DFT results

[GGA-PBEsol] Ti2AgZn(110) surface [#123], 4.0 Å thick layer: surface energy = 1.71 J/m²
[GGA-PBE] CuInSSe(11-20) surface [#160], 6.0 Å thick layer: surface energy = 0.30 J/m²
[revPBE] ordered MoSe1.25S0.75 [#8], neutral vacant sulfur site (VS) (site 3 of 3), 24-atom supercell, referenced to the pure elements (remark: doubtful: it includes the strain energy of another functional's geometry): defect formation energy = 2.84 eV
[PET-MAD-S 1.6+D3(BJ) (machine-learned potential)] InGaSeTe [#160]: volume = 29.7 Å³ per atom
[GGA-PBEsol] Hf4S4TeSe3, sheet: mean distance to the nearest neighbour = 2.581 Å, height between the outermost atoms = 3.290 Å, lattice constant a = 7.345 Å, mean distance from Te to its 3 nearest neighbours = 2.875 Å, mean distance from Se to its 3 nearest neighbours = 2.658 Å
[WC] Na3As-type Rb3As(0001) surface, 10.9 Å thick layer: electron affinity = 0.71 eV
[PBE+D3(BJ)] α-KHF2 [I4/mcm]: volume = 13.8 Å³ per atom [experiment: volume 13.68 Å³/atom (diffraction)]
[MACE-MPA-0 (machine-learned potential)] La2HfTiO7 [#74]: transverse speed of sound in a polycrystal = 3.547 km/s, elastic Debye temperature = 492.5 K
[GGA-PBE] Hg3SSeTe(11-20) surface [#156], 4.5 Å thick layer: ionization potential = 5.36 eV
[DFT-LDA] SnGe4SeTe4 [#8], bismuth-on-tellurium substitution (BiTe) (site 1 of 4), 1/12 substitution: calculated widest gap near the Fermi level = 0.256 eV, calculated gap between filled and empty levels = 0.000 eV
[DFT-LDA] MoPt, (001)-cut slab, t_film ≈ 10 Å, surface ∥ parent {10-10}_hex, Ag replacing the outermost Pt: mean distance to the nearest neighbour = 2.686 Å, distance from a replaced site to the nearest atom of the rest of the film = 2.792 Å
[GGA-PBEsol] Sc3GaBAl3N8 [#6]: volume = 11.4 Å³ per atom